DFT results

- Zr3RhPd2Al3 (P-62m): PBEsol volume 17.2 Å³/atom
- wurtzite ZnTe, pressurized to 0.5 GPa: LDA volume 26.5 Å³/atom [observed: ZnTe (P63mc) at ambient pressure: volume 27.59 Å³/atom (diffraction)]
- Zn2Ni3Ba (P6/mmm, No. 191): PBEsol volume 15.7 Å³/atom
- Tl2Te (C2/m, No. 12), in the In2Te lattice: HSE06 calculated band gap 0.00 eV
- GaScAl (P6_3/mmc, No. 194): PET-OMat-S (machine-learned potential) volume 18.3 Å³/atom
- HfTe2 (R-3m, No. 166): HSE06+D3(BJ) (remark: without LO-TO splitting) highest zone-center phonon 195 cm-1
- RuCu2Al4 (I4/mmm): r2SCAN volume 14.4 Å³/atom
- GaCu3Ba2 (Pmm2, No. 25): MACE-MPA-0 (machine-learned potential) bulk modulus 33 GPa
- CoMgGe (P4/nmm, No. 129), -0.75% biaxial strain parallel to (001): HISS calculated band gap 0.00 eV
- InTlRbCsO4 (P2/m, No. 10): PBEsol calculated smallest direct gap 1.478 eV
- Ni3YSi2 (Cmmm, No. 65): HISS density of states within about 0.2 eV of the Fermi level 0.402 states/eV per atom
- Ag3Tl3Te4Se2 (C2/m): PBEsol volume 25.6 Å³/atom
- Al2BaPo4 (I422, No. 97): PET-MAD-S 1.6 (machine-learned potential) volume 38.7 Å³/atom
- CaRhSi (P4/nmm): SCAN density of states within about 0.2 eV of the Fermi level 0.442 states/eV per atom
- Zr3Nb2MoN6 (P3m1): r2SCAN+SOC formation energy -1.36 eV/atom
- TeAsBr (P3m1, No. 156): r2SCAN calculated smallest direct gap 1.277 eV
- TiZrZn2O6 (R3, No. 146): PBEsol static dielectric constant 37.9
- B2 MnPd (Pm-3m), +2.4% biaxial strain in the (001) plane, other dimensions held: MACE-MPA-0 (machine-learned potential) (remark: not the ground state) energy relative to the unstrained cell 15.11 meV/atom, mean in-plane stress, positive in tension 6.191 GPa
- Sn5Ge4Si3 (P3m1, No. 156): SCAN+rVV10 formation energy 0.16 eV/atom
- InScY2N4 (I4/mmm, No. 139), pressurized to 9 GPa: r2SCAN change in volume -4.516 %
- BaSe2 (I4/mmm): AM05 (remark: doubtful: it relaxed to a cell whose proportions differ from the given one's by over 8%) volume 37.1 Å³/atom [observed: BaSe2 (C2/c): volume 33.10 Å³/atom (diffraction)]
- PbSnSi2 (R3m, No. 160): r2SCAN density of states within about 0.4 eV of the Fermi level 0.182 states/eV per atom, shear modulus (Hill average) 25.99 GPa, Young's modulus (Hill average) 66.95 GPa, elastic constant C11 86.91 GPa, elastic constant C12 35.25 GPa, elastic constant C13 32.41 GPa
- BaMgO2 (P4/nmm): r2SCAN calculated smallest direct gap 3.342 eV
- Ta2O5 (Fdd2, No. 43), in the V2O5 lattice: PBEsol static dielectric constant 31.1 [observed: unstrained Ta2O5 (amorphous): static permittivity 23]